Computed values

Crystal & Symmetry & Case & Method & Remark & Result & experiment \\
\hline
wolframite-type InVO4 & P2/c & H substituting for O (4-fold site), 1 in 32 & HSE06 & doubtful: the cells may differ in a second way, such as a distortion that only some of them made, so their differences needn't come from the stated change & theoretical largest energy gap near the Fermi level 2.525 eV; theoretical electronic gap between occupied and empty levels 2.525 eV & - \\
Ruddlesden-Popper Sr$_2$TiO$_4$ & - & Se$_\text{O}$ center (next to 1 Ti), 5% Se-doped & LDA & - & theoretical largest energy gap near the Fermi level 1.487 eV; theoretical electronic gap between occupied and empty levels 1.487 eV & undoped Sr2TiO4 (I4/mmm): band gap 3.52 eV (powder, 295 K, diffuse reflectance) \\
Sr$_2$HgGe & #225 & - & B1WC & - & theoretical largest energy gap near the Fermi level 0.358 eV; theoretical electronic gap between occupied and empty levels 0.358 eV & - \\
Mg5ZnO6 & R32 & In substituting for Zn, 1 in 4 & MGGAC & - & theoretical largest energy gap near the Fermi level 3.266 eV; theoretical electronic gap between occupied and empty levels 0.000 eV & - \\
hexagonal CdSe & - & - & r2SCAN & - & theoretical largest energy gap near the Fermi level 1.105 eV; theoretical electronic gap between occupied and empty levels 1.105 eV & band gap 1.7 eV (hexagonal) \\
stannite Cu$_2$ZnGeTe$_4$ & - & Co$_\text{Zn}$ center, substitution level 1/4 & N12-SX & doubtful & theoretical largest energy gap near the Fermi level 0.375 eV; theoretical electronic gap between occupied and empty levels 0.375 eV & - \\
Ba$_2$TiSe$_4$ & #11 & V$_\text{Ba}^{0}$ center (11-fold site), 28-atom simulation cell & HSE06 & doubtful: the moment doesn't fit the electron count, so bands are partly filled on this k-mesh & theoretical largest energy gap near the Fermi level 2.340 eV; theoretical electronic gap between occupied and empty levels 0.000 eV; total magnetic moment per cell 1.001 μ_B; maximum site-projected spin moment 0.296 μ_B & - \\
Sb$_2$S$_3$ & - & Sb$_\text{S}^{0}$ center (2-fold site) in a sheet, 30-atom simulation cell & HSE03 & - & theoretical largest energy gap near the Fermi level 0.924 eV; theoretical electronic gap between occupied and empty levels 0.924 eV; total magnetic moment per cell 1 μ_B; maximum site-projected spin moment 0.320 μ_B & - \\
c-Zr3N4 & I-43d & Pt substituting for Zr, 1 in 12 & DD-RSH-CAM & - & theoretical largest energy gap near the Fermi level 1.268 eV; theoretical electronic gap between occupied and empty levels 1.268 eV & undoped Zr3N4 (cubic (c-Zr3N4), I-43d): band gap 1.6 eV \\
Ba2TiSnO6 & Fm-3m & P substituting for O, 1 in 24 & HSE06 & - & theoretical largest energy gap near the Fermi level 1.458 eV; theoretical electronic gap between occupied and empty levels 0.759 eV; total magnetic moment per cell 1 μ_B; maximum site-projected spin moment 0.357 μ_B & - \\
Rb2KOCl & Cmcm & neutral Rb vacancy, 30-atom cell & Hartree-Fock & doubtful: the run may have ended in a false, metastable or unconverged electronic or spin state & theoretical largest energy gap near the Fermi level 5.161 eV; theoretical electronic gap between occupied and empty levels 5.161 eV & - \\
Mg$_2$SiTe$_4$ & #121 & - & HSE03 & - & theoretical largest energy gap near the Fermi level 2.201 eV; theoretical electronic gap between occupied and empty levels 2.201 eV & - \\
Lu$_4$Zr$_3$O$_{12}$ & #2 & Hf$_\text{Zr}$ center (site 2 of 2), substitution level 1/6 & HSE06 & - & theoretical largest energy gap near the Fermi level 5.892 eV; theoretical electronic gap between occupied and empty levels 5.892 eV & - \\
In$_4$Ga$_2$PAs$_5$ & #5 & V$_\text{Ga}^{0}$ center, 36-atom simulation cell & HSE06 & - & theoretical largest energy gap near the Fermi level 0.531 eV; theoretical electronic gap between occupied and empty levels 0.000 eV & - \\
ScInW$_2$O$_8$ & #164 & V$_\text{O}^{0}$ center (1-fold site), 36-atom simulation cell & HSEsol+SOC & - & theoretical largest energy gap near the Fermi level 2.924 eV; theoretical electronic gap between occupied and empty levels 2.924 eV & - \\
In$_2$GaAl$_3$Sb$_6$ & #25 & Sb$_\text{Al}^{0}$ center (site 1 of 2), 48-atom simulation cell & MS1 & - & theoretical largest energy gap near the Fermi level 0.240 eV; theoretical electronic gap between occupied and empty levels 0.240 eV & - \\